DFT results

| Crystal | Space group | Case | Theory | Atomic volume [Å3/atom] | lab value |
|---|---|---|---|---|---|
| Y2B | R-3m, no. 166 | - | SOGGA | 24 | - |
| ErScO2 | R-3m, no. 166 | - | hybrid DFT (HSE06) | 17 | - |
| LaCuNiGe2 | I-4m2, no. 119 | - | WC | 17 | - |
| W3Mo3Al2C4 | P-3m1, no. 164 | - | hybrid DFT (HSE06) | 12 | - |
| MgSnP2 | I-42d, no. 122 | - | DFT (r2SCAN) | 25 | - |
| W3Mo | Cmmm | - | PET-OMAD-S (machine-learned potential) | 16 | - |
| Ta2TiCo9 | P-3m1 | -3% biaxial strain in the (0001) plane | hybrid DFT (HSE06) | 11 | - |
| Hf4AlAsN2 | P-6m2, no. 187 | - | HISS | 15 | - |
| BaMg2Ge2 | Fmmm | - | hybrid DFT (HSE06) | 25 | BaMg2Ge2 (I4/mmm): volume = 24.71 Å³/atom (diffraction) |
| Hf2CrIn | P4/mmm | - | r2SCAN+rVV10 | 19 | - |
| BaNiZnF6 | P312, no. 149 | - | LDA+U | 14 | - |
| Kr (krypton) | P63/mmc, no. 194 | at 3 GPa | rVV10 | 33 | - |
| HfMoSi2C4 | P3m1, no. 156 | - | DFT (r2SCAN) | 12 | - |
| In2SSe2 | Imm2 | - | DFT (r2SCAN) | 29 | - |
| KPbF3 | Pmmn, no. 59 | - | PET-MAD-S 1.6+D3(BJ) (machine-learned potential) | 20 | - |
| ScInN2 | Pmmn | - | TPSS | 12 | - |